First-principles data

| Crystal | Space group | System | Theory | Remark | Result | measured |
|---|---|---|---|---|---|---|
| LiNd2O3H | Immm | - | PBEsol+SOC | - | calculated energy gap 0.00 eV | - |
| Ba2SrPbO5 | P-42m | - | MACE-MPA-0 (machine-learned potential) | doubtful: the cell and its end members may not have kept one structure | energy relative to the composition-weighted average of Ba3PbO5 and Sr3PbO5 in their P-43m forms 3.945 meV atom⁻¹ | - |
| BaNiO2 | P3121 | - | r²SCAN+rVV10 | - | net spin moment 0.50 μB per atom | - |
| Ti2V2GaS8 | Imm2 | Hf(Ti) center, 1 in 4 | GGA-PBEsol | - | a-axis length 6.777 Å; cell length b 6.971 Å; c-axis lattice parameter 9.759 Å; average distance from the dopant site to its 6 nearest neighbors 2.511 Å; ΔV_atom/V_atom 1.815 % | - |
| GaAl3As4 | P3m1 | neutral Ga(As) center (site 7 of 8), 64-atom cell, from the pure elements | HSE | doubtful: it includes the strain energy of another functional's geometry | E_form 3.42 eV | - |
| CaMgLa2 | P4/mmm | Ta(Ca) center, 1 in 8 | AM05 | - | density of states within about 0.4 eV of the Fermi energy 1.277 states/eV per atom | - |
| CuSO3 | C2/m | neutral V(Cu) center, 30-atom cell | HSE06+D3(BJ) | - | calculated max. energy gap near EF 2.184 eV; calculated energy gap between occupied and unoccupied states 0.737 eV; total magnetic moment per cell 1 Bohr magnetons; maximum local spin moment 0.737 Bohr magnetons | - |
| D022 TaAl3 | I4/mmm | Nb(Al) center (site 1 of 2), 1 in 27 | r²SCAN+SOC | doubtful: it includes the strain energy of another functional's geometry | substitution energy 1.03 eV | - |
| V2MnBr6 | C2/m | neutral Mn(V) center, 27-atom cell | r²SCAN+rVV10 | not the ground state | average nearest-neighbor outward relaxation at the defect site 0.038 Å; displacement d_max of the most displaced host atom 0.039 Å | - |
| VNi2Ga | P4/mmm | - | GGA-PBEsol | - | volume 11.8 Å3/atom | VNi2Ga (Fm-3m): volume 12.23 Å³/atom (diffraction) |
| BaLa2Co | R3m | - | GGA-PBEsol | without LO-TO splitting | highest phonon wavenumber at q = 0 (without LO–TO splitting) 151 cm-1 | - |
| Cd2CuP2O8 | P-1 | (001) facet, 13.0 Å film | GGA-PBEsol | - | maximum local spin moment 0.619 Bohr magnetons | - |